DFT results

r2SCAN predicts that BaBiO3 (P-1) has an atomic volume of 16.6 A^3/atom. Experimentally, BaBiO3 (C2/m) has a volume of 16.51 Å³/atom (diffraction). PBEsol predicts that tetragonal Sr2CuInO3S (P4/nmm, #129) ((001) plane strained biaxially by +0.8%) has an atomic volume of 16.0 A^3/atom. PET-OMat-S+D3(BJ) (machine-learned potential) predicts that tetragonal ZnO (I4/m, #87) has an atomic volume of 14.4 A^3/atom. Measurements on ZnO (P63mc) find a volume of 11.90 Å³/atom (298 K, diffraction). PBEsol predicts that cubic Cs2ScO6Cl (Fm-3m, #225) has an atomic volume of 13.7 A^3/atom. HSE06 gives tetragonal LaPtIrP2 (I-4m2, #119) an atomic volume of 17.7 A^3/atom. PBEsol predicts that hexagonal CsLiSe (P-6m2, #187) has an atomic volume of 29.7 A^3/atom. r2SCAN predicts that tetragonal Co6CuRuAl4 (I4mm, #107) (remark: doubtful: it relaxed to a cell whose proportions differ from the given one's by over 8%) has an atomic volume of 12.0 A^3/atom. HSE06 predicts that Ni2Cu2Al (I4/mmm) (-1% biaxial strain in the (001) plane) (remark: doubtful: it relaxed to a cell whose proportions differ from the given one's by over 8%) has an atomic volume of 11.5 A^3/atom. r2SCAN-L gives Au2Al3 (P-3m1) an atomic volume of 17.9 A^3/atom. HSE06 predicts that hexagonal LaZrNi4Ga2 (P-6m2, #187) has an atomic volume of 16.1 A^3/atom. r2SCAN predicts that NiRuAl2 (I-4m2) has an atomic volume of 12.8 A^3/atom. HSE06 gives rhombohedral Zr2VAl3 (R-3m, #166) (uniaxial [0001] strain of +2.4%) an atomic volume of 18.1 A^3/atom. LDA predicts that monoclinic Na2Li2ZrO4 (C2/m, #12) has an atomic volume of 11.6 A^3/atom. PBEsol gives orthorhombic ordered Mg0.8Zn0.2O (Immm, #71) ((010) plane strained biaxially by -1%) an atomic volume of 9.3 A^3/atom. r2SCAN gives ZrNiCuAl (P63mc) an atomic volume of 14.9 A^3/atom. PBEsol+D3 predicts that trigonal Ca2ZnO3 (P-3m1, #164) has an atomic volume of 11.9 A^3/atom. r2SCAN+SOC gives Nb3W (Pm-3n) an atomic volume of 17.8 A^3/atom. vdW-DF-C09 predicts that rhombohedral MgZrN2 (R-3m, #166) (5 GPa) has an atomic volume of 11.2 A^3/atom. AM05 gives rhombohedral ordered Cd0.2Hg0.6Zn0.2S (R3m, #160) an atomic volume of 24.3 A^3/atom. SevenNet-0 (machine-learned potential) predicts that monoclinic CaYZn (Cm, #8) has an atomic volume of 28.1 A^3/atom. r2SCAN+D3(BJ) predicts that chalcostibite CuSbS2 has an atomic volume of 20.4 A^3/atom. In the lab, it shows a volume of 20.69 Å³/atom (diffraction). optB88-vdW gives cubic TiNbVW (F-43m, #216) ((001) plane strained biaxially by -0.75%) an atomic volume of 15.9 A^3/atom. optPBE-vdW predicts that In3Ga2As4Sb (R3m) (at 1.5 GPa) has an atomic volume of 28.1 A^3/atom. MACE-MPA-0 (machine-learned potential) predicts that Na2Be2AsP (Imma) has an atomic volume of 16.7 A^3/atom.